Calculated properties

Q: What does PBEsol give for Ag5PdSn2 [Pmm2]?
A: The a is 4.695 angstrom, the lattice parameter b is 5.797 angstrom, the lattice parameter c is 5.187 angstrom, the D_calc is 10.39 g/cc, the mean nearest-neighbour distance is 2.848 angstrom and the mean nearest-neighbour (NN) distance of palladium for a coordination number of 12 is 2.915 angstrom.

Q: What does PBE+D3(BJ) give for a F atom occupying an O lattice site (F_O) (next to 3 W) in WVO4 [No. 187] (1 in 16)?
A: The a is 2.788 angstrom, the lattice parameter c is 9.654 angstrom, the ⟨d⟩ from the doped site to its 3 NNs is 2.156 angstrom and the change in average atomic volume is -1.589 %.

Task: estimate the r2SCAN result for a P atom occupying a S lattice site (P_S) in ordered PbS0.5Se0.5 [No. 129] (25% P).
Answer: a 4.274 angstrom, lattice parameter c 12.17 angstrom, ⟨d⟩ from the doped site to its 6 NNs 2.993 angstrom and change in average atomic volume -1.146 %

Q: What does PBE give for Ru4GeSi3 [R3]?
A: The a is 6.729 angstrom and the lattice parameter c is 8.345 angstrom.

Experimentally, AlCu (body-centered orthorhombic) has a density of 5.13 g/cm³.
Task: estimate the PBEsol result for AlCu [No. 166].
Answer: a 2.749 angstrom, lattice parameter c 12.21 angstrom, D_calc 5.641 g/cc, mean nearest-neighbour distance 2.581 angstrom and minimum atomic pair distance r_min 2.581 angstrom

Task: estimate the PBEsol result for Sn substituting for Ga (11-fold site) in Pt2Ga3 [P-3m1] (16.7% Sn).
Answer: a 4.311 angstrom, lattice parameter c 5.302 angstrom, ⟨d⟩ from the doped site to its 11 NNs 2.935 angstrom and change in average atomic volume 4.423 %

Q: What does PBEsol give for Al substituting for Ni in FeCoPtNi [Pmmm] (12.5% Al)?
A: The a is 3.595 angstrom, the lattice parameter b is 3.587 angstrom, the lattice parameter c is 3.723 angstrom, the ⟨d⟩ from the doped site to its 12 NNs is 2.605 angstrom and the change in average atomic volume is 0.754 %.

Q: What does PBE+D3(BJ) give for BiSb3Se2Te4 [No. 8]?
A: The a is 19.72 angstrom, the lattice parameter b is 4.207 angstrom, the lattice parameter c is 7.297 angstrom, the D_calc is 6.869 g/cc, the mean nearest-neighbour distance is 2.983 angstrom and the conventional-cell β is 97.03 deg.

Task: estimate the PBEsol result for an ultrathin sheet of BiSbTe3.
Answer: a 4.278 angstrom, lattice parameter b 7.419 angstrom and thickness between the outermost atoms 7.435 angstrom

Task: estimate the PBE result for a N atom occupying an O lattice site (N_O) in lead metasilicate (PbSiO3) [No. 221] (1 in 24).
Answer: a 3.743 angstrom, ⟨d⟩ from the doped site to its 2 NNs 1.877 angstrom and change in average atomic volume 0.005 %

As measured, unstrained Se (metallic, hexagonal A8, P3121) has a = 4.364, c = 4.959 Å (298 K).
Q: What does PBEsol give for selenium (Se) [No. 152] (under -1% of biaxial strain in the (0001) plane)?
A: The a is 4.017 angstrom and the lattice parameter c is 5.172 angstrom.

In the lab, ZrSi2 (Cmcm) shows a = 3.706, b = 14.735, c = 3.672 Å (diffraction, on the paper's own axes) and a density of 4880 kg/m³ (orthorhombic).
Q: What does PBEsol give for ZrSi2 [Cmcm]?
A: The a is 3.676 angstrom, the lattice parameter b is 14.57 angstrom, the lattice parameter c is 3.658 angstrom, the D_calc is 4.995 g/cc, the mean nearest-neighbour distance is 2.567 angstrom and the minimum atomic pair distance r_min is 2.412 angstrom.